| crystal | symmetry | case | functional | volume per atom [Å³ per atom] | experimental value |
|---|---|---|---|---|---|
| hexagonal Zn$_{2}$PCl | P$\bar{6}$m2 | - | SevenNet-l3i5 (machine-learned potential) | 21.4 | - |
| rhombohedral zinc germanium dinitride | R3m | at 10 GPa | PBEsol | 10.9 | ZnGeN2 (Pna21) at ambient pressure: volume = 11.40 Å³/atom (diffraction) |